## Co2MnSn [Fm-3m]
HSE12s results
remark: doubtful
average volume per atom: 16.1 A^3/atom
measured: volume = 13.57 Å³/atom (diffraction)

## Mo₂AuC [P6₃/mmc, no. 194]
PET-OMAD-S (machine-learned potential) results
average volume per atom: 13.6 A^3/atom

## MgPbSSe [P6̄m2, no. 187]
r²SCAN+rVV10 results
average volume per atom: 23.2 A^3/atom

## ZnAu3 [Pm-3m]
MS2 results
average volume per atom: 16.3 A^3/atom
measured: ZnAu3 (Cmce): volume = 16.26 Å³/atom (diffraction)

## In₄AlPAs₄ [R3m, no. 160]
DFT (PBEsol) results
average volume per atom: 26.5 A^3/atom

## SiGe [P6̄m2, no. 187]
MS2 results
average volume per atom: 21.4 A^3/atom

## CaO, under biaxial strain of +0.8% in the (111) plane
r²SCAN+D3(BJ)-ATM results
average volume per atom: 13.8 A^3/atom
measured: unstrained CaO (Fm-3m): volume = 13.94 Å³/atom (298 K, diffraction)

## ScHf4N4 [I4/m]
r²SCAN-L results
average volume per atom: 12.9 A^3/atom

## SrAgTeCl [P4/nmm, no. 129]
PET-OMAD-S (machine-learned potential) results
average volume per atom: 25.6 A^3/atom

## Nb₂W [I4/mmm, no. 139]
MACE-MPA-0 (machine-learned potential) results
average volume per atom: 17.4 A^3/atom

## VW [P4/nmm, no. 129]
MACE-MPA-0 (machine-learned potential) results
average volume per atom: 14.9 A^3/atom

## Sr₃GeO₅ [P4̄3m, no. 215], P = 10 GPa
r²SCAN+D3(BJ) results
average volume per atom: 15.1 A^3/atom

## double perovskite Sr₂AlTaO₆, P = 2 GPa
MACE-MPA-0 (machine-learned potential) results
average volume per atom: 12.0 A^3/atom

## Ta₂PdAuAl₂ [C2/m, no. 12]
AM05 results
average volume per atom: 15.6 A^3/atom

## Cd₂BeZnS₃Se [Pm, no. 6]
DFT (PBEsol) results
average volume per atom: 21.1 A^3/atom

## CdO [Fm3̄m, no. 225]
r2SCAN meta-GGA results
average volume per atom: 13.2 A^3/atom
measured: volume = 12.94 Å³/atom (diffraction)